Simulation summary

PBEsol predicts that cubic Mg2GeS4 (Fd-3m) has a polycrystalline Poisson's ratio ν (Hill average) of 0.292, an aggregate compressional wave velocity V_P of 6.388 km/s, a transverse sound velocity v_t of the polycrystalline aggregate of 3.463 km/s and an elastic Debye temperature θ_D of 428.7 K.
SevenNet-l3i5 (machine-learned potential) predicts that monoclinic cobalt platinum palladium silicide CoPt2PdSi4 (Pm) (remark: without LO-TO splitting) has a highest Γ-point phonon frequency of 394 cm-1.
PET-OMat-S+D3(BJ) (machine-learned potential) gives tetragonal ordered Rb0.5K0.5Br0.5I0.5 (P4/mmm) (-1.6% biaxial strain in the (110) plane) an energy relative to the unstrained structure of 2.547 meV per atom and an average of the two in-plane principal stresses (tension taken as positive) of -0.636 GPa.
HSE03 gives tetragonal palladium platinum silicide PdPtSi2 (P4mm) (+0.5% uniaxial strain along [100]) an electronic DOS in a window of about ±0.2 eV centered on the Fermi energy of 0.148 states/eV per atom, an energy relative to the unstrained structure of 0.005 meV per atom and a σ (uniaxial, tension positive) of 0.199 GPa.
r²SCAN predicts that orthorhombic intermetallic YSn2 (Cmcm) has a cell length a of 4.405 Å, a lattice parameter b of 16.61 Å, a c of 4.326 Å, a mass density of 6.849 g/cm³, an average nearest-neighbor distance of 3.069 Å and a shortest Y–neighbor distance in the first coordination shell of 3.156 Å. In the lab, it shows a = 4.398, b = 16.32, c = 4.304 Å (on the paper's own axes).
HSE06 gives tetragonal cadmium mercury selenide Cd2HgSe3 (I4/mmm) (remark: doubtful: it includes the strain energy of another functional's geometry) a formation energy per atom of -0.42 eV atom⁻¹.
PBEsol+D3(BJ) gives RbCdCO3F (P-6m2) a mean atomic volume of 14.2 Å³ per atom. Experiment gives RbCdCO3F (P-6c2) a volume of 15.23 Å³/atom (293 K, diffraction).
SCAN+rVV10 gives Hf2ZrSe4Te2 (P-3m1) (+1% biaxial strain in the (0001) plane) a computed energy gap of 0.00 eV.
PBEsol gives hexagonal intermetallic SrIn2 (P6/mmm) a mean atomic volume of 28.8 Å³ per atom.
r²SCAN predicts that tetragonal ordered Hf0.8Zr0.2Mn (P4/mmm) has a mean atomic volume of 18.0 Å³ per atom.
rev-vdW-DF2 predicts that orthorhombic BaP2O4H4 (Ccce) (+1% uniaxial strain along [001], other dimensions held) has a m_e* of 0.74 m0.
N12 predicts that double perovskite Ca2CoTeO6 (spins ferromagnetic) has a max. atomic spin moment m_s of 2.493 μB. In experiments on Ca2CoTeO6 (P21/c), the ordered moment is 2.37 μB (for Co, at 2.2 K, by neutron diffraction, on a powder).
PET-OMat-S (machine-learned potential) predicts that chalcopyrite AgAlSe2 (I-42d) (-1.6% uniaxial strain along [110]) has a mean atomic volume of 25.2 Å³ per atom. Measurements on unstrained AgAlSe2 (I-42d) find a volume of 23.83 Å³/atom (diffraction).
MS2 gives trigonal cesium cadmium bismuth bromide CsCdBiBr6 (P312) a computed minimum direct band gap of 3.804 eV.
PBEsol predicts that Zr2Sn (I4/mcm) has a mean atomic volume of 22.2 Å³ per atom.
PBEsol gives monoclinic intermetallic MnPt2Pd8 (C2/m) (spins alternating (110) planes) a mean atomic volume of 14.5 Å³ per atom.